Calculated properties

According to evGW0 from r²SCAN, CsRb$_{2}$KS$_{4}$ [Pmm2] has a least direct gap by evGW0 of 4.61 eV.
As measured, Bi2Se3 (R-3m) has a band gap of 0.28 eV (tetradymite type). According to evGW0 from PBE, alpha-Bi$_{2}$Se$_{3}$ has a least direct gap by evGW0 of 0.81 eV.
When LiBO2 (P21/c) is measured, the optical gap is 7.56 eV (vacuum-UV transmission cutoff). At the evGW0 from r²SCAN level, LiBO$_{2}$ [Pna2$_{1}$] shows a least direct gap by evGW0 of 12.32 eV.
According to evGW0 from PBE, Ca$_{2}$RhH$_{5}$ [P4/nmm] has a least direct gap by evGW0 of 1.44 eV.
At the evGW0 from r²SCAN level, KLi2F3 [Cmc21] shows a least direct gap by evGW0 of 12.49 eV.
According to evGW0 from r²SCAN, wurtzite-derived BeSiN$_{2}$ has a least direct gap by evGW0 of 7.77 eV.
At the evGW0 from PBE level, BaAu2O4 [I41/a] shows a least direct gap by evGW0 of 3.21 eV.
When CaN2Sn (R-3m) is measured, the band gap is 2.3 eV (UV-vis diffuse reflectance). At the evGW0 from r²SCAN level, CaN2Sn [Pna2_1, #33] shows a least direct gap by evGW0 of 2.74 eV.